Ba2N (R-3m), (11-20) surface, 8.1 Å film; r²SCAN+D3(BJ)+SOC; DOS within ~0.2 eV of E_F 0.378 states/eV per atom
MgPb (Pmma), (100) surface, 10.7 Å film; DFT (PBEsol) (remark: doubtful); DOS within ~0.2 eV of E_F 0.422 states/eV per atom
FeAl (Pm-3m); DFT (PBE); DOS within ~0.2 eV of E_F 1.062 states/eV per atom; average v_F 3.231 10⁵ m/s; spin polarization near the Fermi level -73.78 %; maximum atom-resolved spin moment 0.738 Bohr magnetons; vs experiment: ordered moment = 0 μB (for Fe)
eta-AuSn4 (Ccce); DFT-LDA; DOS within ~0.2 eV of E_F 0.475 states/eV per atom
NbRh, (110) surface slab, ~8 Å thick; DFT-LDA; DOS within ~0.2 eV of E_F 1.159 states/eV per atom
L10 FePt (P4/mmm, no. 123), (110) facet, 7.6 Å thick film; DFT (PBEsol) (remark: doubtful: the k-mesh, or the interpolation on it, may be too coarse); DOS within ~0.2 eV of E_F 1.093 states/eV per atom; spin polarization near the Fermi level -52.90 %
RuNiSnSi (Pmn21, no. 31); DFT (r2SCAN); DOS within ~0.2 eV of E_F 0.396 states/eV per atom
IrPd2NiGe2 (P21/m), (010) surface, 3.8 Å film; DFT (r2SCAN); DOS within ~0.2 eV of E_F 0.663 states/eV per atom
NiSi (Pmmn, no. 59), (001) facet, 14.0 Å thick film; DFT (PBEsol); DOS within ~0.2 eV of E_F 0.406 states/eV per atom
CoPtGe2 (Pmn21, no. 31), (100) facet, 5.4 Å thick film; revPBE; DOS within ~0.2 eV of E_F 0.717 states/eV per atom
TiNb2CN2 (P-3m1, no. 164), (10-10) facet, 10.7 Å thick film; DFT (PBE); DOS within ~0.2 eV of E_F 0.419 states/eV per atom
CoNi3B2 (Fmm2), (110) surface, 3.6 Å film; DFT (PBE); DOS within ~0.2 eV of E_F 0.913 states/eV per atom; spin polarization near the Fermi level -45.72 %; maximum atom-resolved spin moment 1.222 Bohr magnetons
FeN, (110) surface slab, thickness ~9 Å, Ni replacing the outermost Fe atoms; DFT (r2SCAN); DOS within ~0.2 eV of E_F 0.647 states/eV per atom
Co2Ni (P-3m1, no. 164), (0001) facet, 6.0 Å thick film; DFT-LDA; DOS within ~0.2 eV of E_F 1.356 states/eV per atom; spin polarization near the Fermi level -78.07 %; maximum atom-resolved spin moment 1.728 Bohr magnetons
NbW2Si6 (C2/m, no. 12), (001) facet, 9.0 Å thick film; DFT (PBEsol); DOS within ~0.2 eV of E_F 0.525 states/eV per atom
ordered MnSe0.5Te0.5 (P4mm, no. 99), 2D sheet, 2 ML; rev-vdW-DF2; DOS within ~0.2 eV of E_F 0.653 states/eV per atom; spin polarization near the Fermi level 45.49 %; maximum atom-resolved spin moment 1.571 Bohr magnetons
RuCo3Ni2 (Pmmm, no. 47), (110) facet, 4.1 Å thick film; DFT (r2SCAN); DOS within ~0.2 eV of E_F 0.931 states/eV per atom; spin polarization near the Fermi level -40.72 %; maximum atom-resolved spin moment 1.996 Bohr magnetons
WSiGe (Pmmn, no. 59), (010) facet, 16.0 Å thick film; DFT (PBE); DOS within ~0.2 eV of E_F 0.532 states/eV per atom
NaCoO2 (Pmmn, no. 59), (010) facet, 6.5 Å thick film; DFT (PBEsol); DOS within ~0.2 eV of E_F 0.652 states/eV per atom; spin polarization near the Fermi level -80.04 %; maximum atom-resolved spin moment 1.590 Bohr magnetons
TaCrC2 (P-6m2), (11-20) surface, 5.4 Å film; DFT (PBE) (remark: doubtful); DOS within ~0.2 eV of E_F 0.696 states/eV per atom
SrCo2As2 (I4/mmm, no. 139); DFT (PBEsol); DOS within ~0.2 eV of E_F 0.701 states/eV per atom; spin polarization near the Fermi level 27.28 %; maximum atom-resolved spin moment 0.445 Bohr magnetons
CoAu (P4/mmm, no. 123), (110) facet, 3.9 Å thick film; DFT (PBE); DOS within ~0.2 eV of E_F 1.072 states/eV per atom; spin polarization near the Fermi level -72.95 %; maximum atom-resolved spin moment 1.964 Bohr magnetons
Pd2SiGe (Pmc21), (010) surface, 6.2 Å film; DFT-LDA; DOS within ~0.2 eV of E_F 0.434 states/eV per atom
Ni2P2As3F3 (Cm, no. 8); DFT-LDA (remark: doubtful); DOS within ~0.2 eV of E_F 0.254 states/eV per atom